Calculated properties

crystal; symmetry; case; functional; result; experimental value
InGaAl2N4; I-42m; -; AM05; "calculated widest gap near the Fermi level 1.949 eV; calculated gap between filled and empty levels 1.949 eV"; -
ilmenite-type LN; -; substitutional Bi impurity at the Nb site (Bi_Nb), substitution level 1/8; TASK; "calculated widest gap near the Fermi level 3.261 eV; calculated gap between filled and empty levels 3.261 eV"; undoped LiNbO3 (R3c): optical gap 3.78 eV
kagome-staircase nickel orthovanadate; -; -; HSEsol; "calculated widest gap near the Fermi level 3.478 eV; calculated gap between filled and empty levels 3.478 eV; largest spin moment on one atom 1.712 μB"; band gap 2.29 eV (Kagome staircase, single crystal, 300 K, optical absorption), ordered moment 2.28 μB (single crystal, for Ni, 0.1 K, single-crystal neutron diffraction)
ordered InP0.5As0.5; Pmm2; -; DFT-HSE06; "calculated widest gap near the Fermi level 0.826 eV; calculated gap between filled and empty levels 0.826 eV"; -